Task: estimate the PBEsol+D3(BJ) result for a (010)-oriented surface of monoclinic In₂AlPAs₂ (Cm) (4.2 Å thick film).
Answer: valence band maximum below the vacuum level 5.33 eV

Measurements on AlN (P63mc) find an ionisation energy of 9.5 eV (air-exposed epitaxial film, unchanged after sputter and anneal, synchrotron ARUPS).
Task: estimate the GGA-PBE result for a (110)-oriented surface of cubic aluminum nitride (F4̄3m) (7.8 Å thick film).
Answer: valence band maximum below the vacuum level 5.46 eV

Task: estimate the GGA-PBE result for a (100)-oriented surface of tetragonal GaNO₄ (I4̄) (6.8 Å thick film).
Answer: valence band maximum below the vacuum level 6.80 eV

Q: What does revTPSS give for a (001)-oriented surface of rutile germanium dioxide (4.3 Å thick film)?
A: The valence band maximum below the vacuum level is 6.91 eV.

Q: What does GGA-PBEsol give for a (112̄0)-oriented surface of rhombohedral ScAgS₂ (R3m) (7.4 Å thick film)?
A: The valence band maximum below the vacuum level is 5.67 eV.

In the lab, ZnSnP2 (I-42d) shows an ionisation energy of 5.2 eV.
Q: What does GGA-PBEsol give for a (110)-oriented surface of chalcopyrite zinc tin phosphide (4.0 Å thick film)?
A: The valence band maximum below the vacuum level is 5.39 eV.

Task: estimate the GGA-PBEsol result for a (101̄0)-oriented surface of trigonal Al₅GaN₆ (P31m) (9.4 Å thick film).
Answer: valence band maximum below the vacuum level 5.89 eV

Task: estimate the GGA-PBE result for a (010)-oriented surface of aragonite-type lead carbonate (10.3 Å thick film).
Answer: valence band maximum below the vacuum level 6.74 eV

Task: estimate the PBE+D3 result for a sheet of Hg2SiO4 (Fddd) (1 layer).
Answer: valence band maximum below the vacuum level 6.62 eV

Task: estimate the GGA-PBE result for a (112̄0)-oriented surface of trigonal ordered Ga₀.₅Al₀.₅As₀.₅Sb₀.₅ (P3m1) (6.2 Å thick film).
Answer: valence band maximum below the vacuum level 5.03 eV

Q: What does DFT-LDA give for an ultrathin sheet of ordered ScSbSe₂Te₀.₇₅S₀.₂₅ (remark: doubtful)?
A: The valence band maximum below the vacuum level is 4.88 eV.

Task: estimate the GGA-PBE result for the (10-10) surface of GeS2 (P3221) (11.5 Å film).
Answer: valence band maximum below the vacuum level 6.07 eV

Task: estimate the HSE result for a (112̄0)-oriented surface of rhombohedral ordered LiCl₀.₅I₀.₅ (R3̄m) (8.0 Å thick film).
Answer: valence band maximum below the vacuum level 6.72 eV

Q: What does HSE06@PBE give for an ultrathin sheet of ordered InTe₀.₅Se₀.₅ (remark: doubtful)?
A: The valence band maximum below the vacuum level is 5.82 eV.

Q: What does r²SCAN+rVV10 give for an ultrathin sheet of ordered As₂S₁.₅Se₁.₅ (remark: doubtful)?
A: The valence band maximum below the vacuum level is 5.45 eV.

Task: estimate the GGA-PBEsol result for a (100)-oriented surface of tetragonal ordered SrHf₀.₅Ti₀.₅O₃ (I4/m) (8.4 Å thick film).
Answer: valence band maximum below the vacuum level 6.16 eV